A (110)-oriented film of Al5Ni2Pt2Rh (approximately 8 Å thick, indexed in the ordered unit cell, with Ag on the outermost Pt sites) was studied in DFT-r2SCAN, where its density of states within about 0.2 eV of the Fermi level equals 0.423 states/eV per atom.
Within BEEF-vdW, B substituting for C (site 4 of 4) in Hf5Ta2C7 in C2/m (1 in 21) (remark: doubtful: it includes the strain energy of another functional's geometry) is found to have a substitution energy of 1.11 eV.
Na substituting for Pd in B2 MnPd in Pm-3m (1 in 16) was studied in DFT-r2SCAN, where its density of states within about 0.4 eV of the Fermi level equals 0.485 states/eV per atom and its net spin moment of the cell equals 0.000 μB.
Within PBEsol+DMFT, Co8TiZr3Sc4 in Pm-3m is found to have a largest lasting moment of a d shell in the paramagnet of 0.329 μB, a largest instantaneous moment of a d shell of 1.617 μB and a mass enhancement of the quasiparticles of 1.519.
Within DFT-PBEsol, the (110) face of Al3Pt2Rh in P4/mmm (4.1 Å thick film) is found to have a surface energy of 1.81 J/m².
Within DFT-r2SCAN, the (10-10) surface of CaCu2Al in P63/mmc (3.6 Å film) is found to have a surface energy of 1.48 J/m².
Within AM05, the (100) face of AlCo2Ta2 in P4/mbm (6.8 Å thick film) is found to have a density of states within about 0.2 eV of the Fermi level of 0.838 states/eV per atom.
The (110) surface of V8Co in I4/mmm (18.5 Å film) was studied in MACE-MPA-0 (machine-learned potential), where its surface energy equals 2.60 J/m².
Within DFT-r2SCAN, the (11-20) face of scandium(III) telluride in R-3 (10.6 Å thick film) is found to have an electron affinity of 4.89 eV.
Within MS-B86bl, the point defect Co(Fe) in delta-Al3FeSi2 in Pbcn (site fraction 1/4) is found to have a density of states within about 0.4 eV of the Fermi level of 0.242 states/eV per atom.
Zn substituting for Al in MnAl12 in Im-3 (1 in 24) was studied in PET-OMat-S (machine-learned potential), where its substitution energy equals 0.18 eV.
Within DFT-PBEsol, Pd3Ni2CoFe4Mn2 in Pmm2 is found to have a mean distance from Pd to its 12 nearest neighbours of 2.634 Å.
The (010) face of Rh5VTi6 in Cmmm (6.4 Å thick film) was studied in DFT-PBEsol (remark: doubtful), where its density of states within about 0.2 eV of the Fermi level equals 0.930 states/eV per atom.
Within HSEsol, HfTi2Te6 in P-31m is found to have a calculated band gap of 0.00 eV.
As substituting for P (site 3 of 4) in InGa7P8 in Amm2 (1 in 16) was studied in CAM-B3LYP, where its calculated widest gap near the Fermi level equals 4.808 eV and its calculated gap between filled and empty levels equals 4.808 eV.
Within DFT-HSE06, the point defect V(Al)^{0} (14-fold site) in Al2CuNiRu2 in P4mm (supercell size: 24 atoms) is found to have a density of states within about 0.4 eV of the Fermi level of 0.648 states/eV per atom.
Cd3ZnO4 in Pmn21 was studied in r²SCAN+D4, where its calculated widest gap near the Fermi level equals 0.273 eV and its calculated gap between filled and empty levels equals 0.273 eV. Experiment gives Cd3ZnO4 (alloy, Fm-3m) an optical gap of 2.8 eV.
The point defect O(i)^{0} in In3Zr5 in P6_3/mcm (supercell size: 32 atoms) was studied in TPSS, where its density of states within about 0.4 eV of the Fermi level equals 0.975 states/eV per atom.
The (110) face of LaMg5Ba4 in P4/mmm (5.9 Å thick film) was studied in SOGGA, where its calculated band gap equals 0.00 eV.
Within SOGGA, a 2D form of Mo2STe3 (remark: doubtful) is found to have an electron affinity of 4.17 eV.
AgCuSiSSe2 in P2_1 was studied in r²SCAN0 (remark: doubtful: it includes the strain energy of another functional's geometry), where its energy of mixing from Cu2SiSSe2 and Ag2SiSSe2 in the Cmc21 structure equals 3.915 meV/atom.
The (010) face of NiFe3 in Immm (9.8 Å thick film) was studied in DFT-PBEsol, where its density of states within about 0.2 eV of the Fermi level equals 0.981 states/eV per atom, its spin polarisation near the Fermi level equals -62.90 % and its largest spin moment on one atom equals 2.763 μB.
The (110) surface of CdHgS2 in I-42d (6.2 Å film) was studied in DFT-HSE06, where its electron affinity equals 4.08 eV.
The point defect Ag(P)^{0} in Ag2NaPS4 in I-42m (32-site supercell, all Δμ = 0 relative to the elemental phases) was studied in r²SCAN+D3(BJ)-ATM (remark: doubtful: it includes the strain energy of another functional's geometry), where its formation energy equals 4.68 eV.